First-principles data

compound; space group; functional; result; lab value
Pb3Li8; R-3m, No. 166; PBE; volume per atom 19.2 Å³/atom; volume = 19.03 Å³/atom (diffraction)
Be7Os8Ni8Ta6; Fm-3m, No. 225; r2SCAN; theoretical bandgap energy 0.00 eV; -